Within r²SCAN, InGa$_2$Al$_3$N$_6$ (space group #8) (uniaxial strain ∥ [001]: +1%) is found to have a reciprocal of the direction-averaged inverse hole effective mass of 0.743 m₀, a strain energy E$_s$ of 1.195 meV/atom and a uniaxial stress (tension positive) of 3.368 GPa.

ordered Sn$_{0.5}$Ge$_{0.5}$Se$_2$ (space group #10) (-1.5% (100) biaxial strain) was studied in PBE+D3(BJ), where its cell volume per atom equals 23.5 Å³/atom.

Within r²SCAN, antiperovskite Ti$_3$AlC is found to have a near-Fermi-level density of states (DOS, window half-width ≈ 0.2 eV) of 0.547 states/eV per atom.

Within LDA, wurtzite InAs (remark: doubtful) is found to have a C$_{44}$ of 21.67 GPa, a Hill-averaged Poisson ratio of 0.315, a hardness (Vickers, empirical estimate) of 3.848 GPa, a longitudinal sound velocity v$_l$ (polycrystalline) of 4.051 km s⁻¹, a v$_t$ (polycrystal) of 2.108 km s⁻¹ and a θ$_D$ from the mean sound velocity of 232.7 K. Experimentally, InAs (F-43m) has a Poisson's ratio of 0.3, a Knoop hardness of 4.22 GPa, a longitudinal speed of sound of 4.2 km/s, a transverse speed of sound of 2.35 km/s and a Debye temperature of 249 K (bulk value).

BaTaO3 (space group Pm-3m) was studied in r2SCAN+rVV10, where its near-Fermi-level density of states (DOS, window half-width ≈ 0.2 eV) equals 0.233 states/eV per atom.

Within GGA-PBEsol, ordered W$_{0.6}$Mo$_{0.4}$Si$_2$ (space group #12) (uniaxial strain ∥ [001]: +1%) is found to have an a-axis length of 8.439 angstrom, a unit-cell parameter b of 3.191 angstrom, a cell parameter along the c axis of 15.15 angstrom, a mass per unit volume of 8.444 g/cc, a mean NN distance of 2.591 angstrom and a minimum first-shell coordination distance d$_{min}$ of Si of 2.580 angstrom.

Within LDA, ordered Ga$_{0.5}$Al$_{0.5}$N (space group #8) (uniaxial strain ∥ [010]: -0.5%) is found to have a reciprocal of the direction-averaged inverse hole effective mass of 0.623 m₀.

Within EAM (force field), ordered W$_{0.75}$Mo$_{0.25}$ (space group #10) (uniaxial strain ∥ [100]: -0.75%) is found to have a cell volume per atom of 15.8 Å³/atom.

Within PBE+U, Mn$_2$FeAs$_2$O$_8$ (space group #14) is found to have a cell volume per atom of 15.0 Å³/atom.

Li2NbTaO6 (space group R3) was studied in GGA-PBEsol, where its computed lowest direct bandgap equals 4.124 eV.

Within SevenNet-l3i5 (machine-learned potential), Sr$_3$HfSn$_2$O$_9$ (space group #123) is found to have a cell volume per atom of 14.0 Å³/atom.

Within PBE+D3(BJ), a sheet of Cd2AsI (in the Cd2AsBr lattice) is found to have a computed energy gap of 0.30 eV.

Within GGA-PBE, Li$_2$Zn$_2$GaSb (space group #6) is found to have an a-axis length of 7.720 angstrom, a unit-cell parameter b of 4.413 angstrom, a cell parameter along the c axis of 9.837 angstrom, a mass per unit volume of 4.996 g/cc, a mean NN distance of 2.647 angstrom and a conventional unit cell angle β of 90.84 °.

Within r²SCAN, a sheet of In2SeS is found to have an electron band mass of 0.23 m₀.

BaCu$_2$PI (space group #107) was studied in PW91 (remark: doubtful: it includes the strain energy of another functional's geometry), where its formation energy equals -0.71 eV/atom.

Mn$_2$FeNi$_3$ (space group #65) was studied in GGA-PBE, where its near-Fermi-level density of states (DOS, window half-width ≈ 0.2 eV) equals 1.222 states/eV per atom, its electron spin polarization in an energy window around E$_F$ equals 8.34 % and its maximum atom-resolved spin moment equals 2.276 Bohr magnetons.

MoTi$_2$Se$_6$ (space group #12) was studied in rVV10, where its cell volume per atom equals 21.8 Å³/atom.

CsAlSeTe (space group #69) (uniaxial strain ∥ [010]: +3%) was studied in GGA-PBE, where its strain energy E$_s$ equals 1.420 meV/atom and its uniaxial stress (tension positive) equals 0.425 GPa.

ordered In$_{0.5}$Ga$_{0.5}$AlO$_3$ (space group #146) was studied in MACE-MPA-0+D3(BJ) (machine-learned potential), where its shear modulus (VRH average) equals 104.2 GPa, its Hill-averaged Young's modulus equals 266.7 GPa, its C$_{11}$ equals 382.9 GPa, its C$_{12}$ equals 162.8 GPa, its C$_{13}$ equals 110.9 GPa and its C$_{33}$ equals 302.8 GPa.

ferroelectric LiTaO3 (space group R3c) (started as Cc) was studied in revPBE, where its relative energy vs. the C2/c polymorph equals -20.87 meV/atom.

ScAl2InO6 (space group R3) was studied in GGA-PBE, where its reciprocal of the direction-averaged inverse hole effective mass equals 2.139 m₀.

Within BLYP+D3, KGe$_3$P$_3$ (space group #26) (+2.4% (001) biaxial strain, out-of-plane dimension fixed) is found to have a strain energy E$_s$ of 6.355 meV/atom and a mean in-plane stress σ$_∥$ (positive = tensile) of 1.507 GPa.

Within rigid-ion Morse (force field), SrTiO$_3$ (space group #194) (+1.2% (0001) biaxial strain) is found to have a strain energy E$_s$ of 3.472 meV/atom and a mean in-plane stress σ$_∥$ (positive = tensile) of 3.612 GPa.

ScYAl2O6 (space group P4/mmm) (at 20 GPa) was studied in WC, where its reciprocal of the direction-averaged inverse hole effective mass equals 0.666 m₀.